DFT results

- Bi2PbCs2 (Ibam, No. 72): r2SCAN+rVV10 average volume per atom 50.1 Å³/atom
- LaF3 (R-3c, No. 167): r2SCAN+rVV10 average volume per atom 13.8 Å³/atom [observed: LaF3 (P-3c1): volume 13.69 Å³/atom (diffraction)]
- PtZrSi (Pnma, No. 62): r2SCAN+D4 average volume per atom 16.2 Å³/atom [observed: volume 16.17 Å³/atom (295 K, diffraction)]
- Sc7La9O24 (P-1, No. 2): DFT (r2SCAN) average volume per atom 13.8 Å³/atom
- Ru3ZrC (Pm-3m, No. 221): DFT (r2SCAN) average volume per atom 13.5 Å³/atom
- β-Pt3Nb: DFT (r2SCAN) average volume per atom 15.7 Å³/atom [observed: volume 15.35 Å³/atom (diffraction)]
- CoSn-type SnFe: DFT (r2SCAN) average volume per atom 18.4 Å³/atom [observed: volume 18.15 Å³/atom (diffraction)]
- CaZn2N2 (P-3m1): DFT (r2SCAN) average volume per atom 12.3 Å³/atom
- Tc4LaCaSi4 (P4/mmm, No. 123): DFT (r2SCAN) average volume per atom 17.9 Å³/atom
- Nb3Hf2 (I4/mmm, No. 139): DFT (PBE) average volume per atom 19.7 Å³/atom
- Ba4LiB3N6 (Im-3m, No. 229): DFT (r2SCAN) average volume per atom 17.3 Å³/atom
- Sn4O9P2 (I-42d, No. 122): r2SCAN+rVV10 average volume per atom 17.5 Å³/atom